How well do first-principles methods describe Li7O2Br3 (I4/mmm)?

Volume: lab: 14.66 Å³/atom (diffraction) | calculated: PBE 16.9 Å³/atom